Computed values

[r2SCAN+rVV10] HgZrTe2 in P-3m1: calculated density = 7.04 g/cm^3, energy above the lowest-energy combination of other phases = 71 meV atom⁻¹, crystal binding energy relative to isolated atoms = 3.65 eV/atom, electronic density of states at the Fermi level N(EF) = 0.20 per eV per atom
[r²SCAN] Sn3Ni12Sb2 in I4mm (remark: the magnetic order is undecided): net spin moment = 0.00 μ_B/atom
[HSE] ScNa3Br6 in R3: calculated direct gap Eg^dir = 4.74 eV
[GGA-PBE] hcp Sc, nonmagnetic calculation: V/N = 24.6 A^3/atom [lab value: Sc (P63/mmc): volume = 24.81 Å³/atom (diffraction)]
[r²SCAN] ThAl2Si in P-3m1: V/N = 22.0 A^3/atom
[r2SCAN+rVV10] PtGeAs in Pbca, (0 0 1) face: E_vac − EF = 4.50 eV
[HSE06, with the vacuum from r2SCAN+rVV10] KNaO in P4/nmm, (001) surface: ionisation energy calculated with HSE06 = 2.51 eV, HSE06 electron affinity of the most stable surface = -1.78 eV
[r²SCAN] LaLu3Ir4 in P4/mmm: V/N = 19.6 A^3/atom